First-principles data

CoPd3 [#62]
functional: r2SCAN
volume: 14 Å³ per atom

Al3Cu2Na [#191]
functional: r2SCAN
volume: 17 Å³ per atom

Ce4S12Si3 [#161]
functional: r2SCAN
volume: 23 Å³ per atom
experimental value: volume = 22.33 Å³/atom (diffraction)

In3S2Sb [#71]
functional: r2SCAN
volume: 25 Å³ per atom

Ba4Ge2O [P21/m]
functional: r2SCAN
volume: 35 Å³ per atom

2H-AlAuO2
functional: r2SCAN
volume: 11 Å³ per atom

NiTc3O8 [R-3m]
functional: r2SCAN+U+rVV10
volume: 12 Å³ per atom

Na2O2 [#189]
functional: r2SCAN
volume: 12 Å³ per atom
experimental value: volume = 12.40 Å³/atom (diffraction)

Na2Ni3O5 [#2]
functional: r2SCAN+U
volume: 10 Å³ per atom

Zr4Rh2N [Fd-3m]
functional: PBEsol
volume: 17 Å³ per atom

CaO6Ta2 [#162]
functional: r2SCAN+rVV10
volume: 13 Å³ per atom
experimental value: CaO6Ta2 (Pnma): volume = 12.41 Å³/atom (diffraction)

Cd2Ta2O7 [Fd-3m]
functional: r2SCAN+rVV10
volume: 13 Å³ per atom
experimental value: volume = 12.71 Å³/atom (diffraction)

Sc3Sb2Se [Immm]
functional: r2SCAN+rVV10
volume: 24 Å³ per atom

Ba2ClP [#166]
functional: r2SCAN
volume: 36 Å³ per atom
experimental value: volume = 35.15 Å³/atom (diffraction)

Cd3S4Zn [#121]
functional: r2SCAN+rVV10
volume: 23 Å³ per atom

Ca2N2Zn [#139]
functional: r2SCAN
volume: 16 Å³ per atom
experimental value: volume = 16.26 Å³/atom (diffraction)